Computed values

compound & symmetry & functional & remark & result & experiment \\
\hline
Mn2SiO4 & I-42m & PET-OMat-S (machine-learned potential) & not the ground state & elastic stiffness constant C44 32.73 GPa; Poisson's ratio (Voigt–Reuss–Hill average) 0.368; speed of sound (longitudinal, polycrystalline) 5.967 km/s; aggregate shear-wave velocity V_S 2.725 km/s; Debye temperature Θ_D from the average sound velocity 377.2 K & Mn2SiO4 (Pnma): Poisson's ratio = 0.32 (single crystal, 295 K, Brillouin spectroscopy); Mn2SiO4 (olivine, Pnma): longitudinal speed of sound = 6.988 km/s (single crystal, 298 K, Hill average of single-crystal constants, resonance), transverse speed of sound = 3.636 km/s (single crystal, 298 K, Hill average of single-crystal constants, resonance), Debye temperature = 535.2 K (single crystal, 298 K, from elastic constants, Hill average of single-crystal constants, resonance) \\
CdHgZnTe3 (cadmium mercury zinc telluride) & P3m1 & PET-MAD-S 1.6 (machine-learned potential) & - & elastic stiffness constant C44 14.63 GPa; Poisson's ratio (Voigt–Reuss–Hill average) 0.325; speed of sound (longitudinal, polycrystalline) 3.134 km/s; aggregate shear-wave velocity V_S 1.596 km/s; Debye temperature Θ_D from the average sound velocity 166.0 K & - \\
Cd2Hg2S3Se & P3m1 & Stillinger-Weber (force field) & - & elastic stiffness constant C44 26.75 GPa; Poisson's ratio (Voigt–Reuss–Hill average) 0.289; speed of sound (longitudinal, polycrystalline) 3.947 km/s; aggregate shear-wave velocity V_S 2.151 km/s; Debye temperature Θ_D from the average sound velocity 242.1 K & - \\
ordered Sn0.5Si0.5C & P3m1 & PET-MAD-S 1.6+D3(BJ) (machine-learned potential) & - & elastic stiffness constant C44 98.17 GPa & - \\